| Compound | Space group | Case | experiment | Functional | Average volume per atom [Å^3/atom] |
|---|---|---|---|---|---|
| trigonal TaVC | P3m1 | - | - | PET-OMat-S (machine-learned potential) | 12.5 |
| tetragonal HfZrSiN3 | I4mm | - | - | r2SCAN | 10.7 |
| hexagonal Au2PdSn | P-6m2 | - | - | PBEsol | 20.3 |
| antifluorite lithium selenide | Fm-3m | under 8 GPa pressure | Li2Se (Fm-3m) at ambient pressure: volume 18.05 Å³/atom (diffraction) | r2SCAN+SOC | 15.2 |
| rhombohedral sodium indate (NaInO2) | R-3m | - | - | optB88-vdW | 12.9 |
| AuCu3-type ScGa3 | - | (111) plane strained biaxially by -1.5% | unstrained ScGa3 (Pm-3m): volume 17.17 Å³/atom (diffraction) | PBE | 17.2 |
| CuAu-ordered Ga0.5Al0.5N | P-4m2 | - | - | PET-OMat-S (machine-learned potential) | 11.2 |
| tetragonal ordered Hf0.5Ti0.5N | P4/mmm | superlattice period 1 + 1 | - | MACE-MPA-0 (machine-learned potential) | 10.8 |
| GaBNP | P3m1 | +3.6% biaxial strain in the (0001) plane | - | PBEsol | 12.5 |
| tetragonal WTiC2 | P-4m2 | - | - | SCAN | 12.8 |
| antifluorite lithium sulfide | - | under 3 GPa pressure | Li2S (Fm-3m) at ambient pressure: volume 15.62 Å³/atom (diffraction) | MS2 | 14.4 |
| rhombohedral ordered InSe0.5S0.5 | R3m | - | - | PET-OMAD-S+D3(BJ) (machine-learned potential) | 25.8 |